Computed values

Co2Fe2BC [Pm], -1.5% uniaxial strain along [100] | PET-OMat-S (machine-learned potential) | volume per atom 9.5 Å3/atom
Al3LuLa2O9 [Cmmm] | r2SCAN | volume per atom 10.5 Å3/atom
CsCl-type TlBr [Pm-3m] | MACE-MPA-0 (machine-learned potential) | volume per atom 34.1 Å3/atom [experiment: volume 31.52 Å³/atom (diffraction)]
BiCoZr [F-43m] | PBEsol | volume per atom 19.3 Å3/atom
Hf2LaNaO6 [I-42m] | SevenNet-l3i5 (machine-learned potential) | volume per atom 13.5 Å3/atom
Ga2Y [P6/mmm] | vdW-DF2 | volume per atom 22.8 Å3/atom [experiment: volume 21.05 Å³/atom (diffraction)]
Ga4PAs3 [Amm2], +1.5% biaxial strain in the (001) plane | PBEsol | volume per atom 22.3 Å3/atom
CdCl2-type manganous chloride | LDA (remark: not the ground state) | volume per atom 20.6 Å3/atom
3C-carborundum, +2.4% uniaxial strain along [001] | GFN1-xTB (tight binding) | volume per atom 11.4 Å3/atom [experiment: unstrained SiC (F-43m): volume 10.35 Å³/atom (diffraction)]
In2SeS [Pm], -1.2% biaxial strain in the (001) plane | PBE+D3(BJ) | volume per atom 27.4 Å3/atom
Ge3C [P3m1] | PET-MAD-S 1.6 (machine-learned potential) | volume per atom 17.1 Å3/atom
Ta2F [C2/m] | r2SCAN | volume per atom 15.9 Å3/atom